We ran DFT-PBE on Ca<sub>5</sub>Ni<sub>2</sub>Sb<sub>6</sub> in Pbam and found that its V/N is 28 Å³ per atom.

We ran PET-OMat-S (machine-learned potential) on ordered Hf<sub>0.25</sub>Ti<sub>0.75</sub>O<sub>2</sub> in C2/m (+2.4% biaxial strain parallel to (001)) and found that its V/N is 11 Å³ per atom.

When Ga<sub>3</sub>Te<sub>4</sub> in Fd-3m is calculated with DFT-PBEsol, the V/N is 28 Å³ per atom.

Experiment gives unstrained TaTe2 (C2/m) a volume of 26.32 Å³/atom (diffraction). When 1T'-TaTe2 in C2/m (-1% biaxial strain in the (001) plane) is calculated with rev-vdW-DF2, the V/N is 26 Å³ per atom.

We ran DFT-PBEsol on chalcopyrite cadmium germanium diarsenide (-0.75% biaxial strain parallel to (001)) and found that its V/N is 25 Å³ per atom.

Measurements on VBO3 (R-3c) find a volume of 8.64 Å³/atom (diffraction). We ran AM05 on calcite-type vanadium(III) borate and found that its V/N is 9 Å³ per atom.

We ran DFT-PBE on B<sub>2</sub>FeNi in Amm2 (-0.75% [100] uniaxial strain) and found that its V/N is 8 Å³ per atom.

When ZrMoP2 in Imm2 (+1.5% uniaxial strain along [001]) is calculated with optB88-vdW, the V/N is 17 Å³ per atom.

When Mo<sub>2</sub>S<sub>2</sub>SeTe in P3m1 (+2.4% biaxial strain parallel to (0001)) is calculated with PET-OMat-S+D3(BJ) (machine-learned potential), the V/N is 20 Å³ per atom.

We ran Stillinger-Weber (force field) on Cd<sub>3</sub>S<sub>2</sub>Se in P3m1 (-1% [0001] uniaxial strain) and found that its V/N is 26 Å³ per atom.

Experimentally, AuMg3 (P63/mmc) has a volume of 19.72 Å³/atom (diffraction). When AuMg<sub>3</sub> in P6<sub>3</sub>/mmc is calculated with DFT-PBEsol, the V/N is 20 Å³ per atom.

When GeO<sub>8</sub>TiZr<sub>2</sub> in Cm (-2.4% biaxial strain parallel to (010)) is calculated with DFT-PBEsol, the V/N is 13 Å³ per atom.

Experiment gives BAs (F-43m) a volume of 13.63 Å³/atom (diffraction). We ran PET-OMat-S (machine-learned potential) on cubic boron monoarsenide and found that its V/N is 14 Å³ per atom.

Measurements on CdS (P63mc) find a volume of 25.12 Å³/atom (diffraction). We ran DFT-PBEsol on wurtzite CdS in P63mc and found that its V/N is 25 Å³ per atom.

When HgSeTeZn in Amm2 is calculated with DFT-PBE, the V/N is 27 Å³ per atom.

We ran PET-OMat-S (machine-learned potential) on La3Ir2 in R-3 and found that its V/N is 27 Å³ per atom.

We ran DFT-PBEsol on HgMgO<sub>3</sub>Sn in Pmm2 (under 12 GPa) and found that its V/N is 12 Å³ per atom.

When AgAu<sub>2</sub>Pt<sub>3</sub> in C2 is calculated with SevenNet-0 (machine-learned potential), the V/N is 17 Å³ per atom.

We ran DFT-r2SCAN on Tl2Pb2CuO6 in I4/mmm and found that its V/N is 15 Å³ per atom.

In the lab, Na3Sb (P63/mmc) shows a volume of 29.48 Å³/atom (diffraction). When Na3As-type trisodium antimonide is calculated with DFT-r2SCAN, the V/N is 29 Å³ per atom.

We ran DFT-PBE on MgZn3O4 in Cm (-0.5% uniaxial strain along [001]) and found that its V/N is 12 Å³ per atom.

We ran DFT-PBE on ordered Hf<sub>0.25</sub>Zr<sub>0.75</sub>O<sub>2</sub> in P1 (-3% [001] uniaxial strain) and found that its V/N is 12 Å³ per atom.

When IrNi<sub>2</sub>PtSi<sub>4</sub> in Pm (+1% biaxial strain parallel to (100)) is calculated with DFT-PBE, the V/N is 14 Å³ per atom.

We ran DFT (LDA) on Ag<sub>5</sub>NiSn<sub>2</sub> in Pmm2 (under 6 GPa) and found that its V/N is 16 Å³ per atom.

We ran r²SCAN+D3(BJ) on Bi<sub>2</sub>Ga<sub>2</sub>InSb in P3m1 (+0.75% biaxial strain parallel to (0001)) and found that its V/N is 33 Å³ per atom.

Experiment gives unstrained CuTi (P4/nmm) a volume of 14.22 Å³/atom (diffraction). When CuTi in P4/nmm (-3% biaxial strain parallel to (001)) is calculated with DFT (LDA), the V/N is 13 Å³ per atom.

When AgIn in P-6m2 is calculated with PET-MAD-S 1.6 (machine-learned potential), the V/N is 21 Å³ per atom.

When GeN<sub>4</sub>Si<sub>2</sub> in Pm (+1.6% [100] uniaxial strain) is calculated with DFT-PBEsol, the V/N is 11 Å³ per atom.

We ran rigid-ion Morse (force field) on MnO<sub>3</sub>Zr in R-3 (+0.8% [1-100] uniaxial strain) and found that its V/N is 13 Å³ per atom.

When N<sub>3</sub>TiW<sub>2</sub> in I4/mmm is calculated with r²SCAN+SOC, the V/N is 10 Å³ per atom.

In experiments on Fe2O3 (R-3c), the volume is 10.06 Å³/atom (diffraction). We ran MACE-MPA-0 (machine-learned potential) on alpha-iron sesquioxide in R-3c and found that its V/N is 11 Å³ per atom.

Experiment gives La2Si2O7 (P-1) a volume of 13.17 Å³/atom (diffraction). We ran DFT-PBEsol on La<sub>2</sub>Si<sub>2</sub>O<sub>7</sub> (lanthanum pyrosilicate) in Cmc2<sub>1</sub> and found that its V/N is 11 Å³ per atom.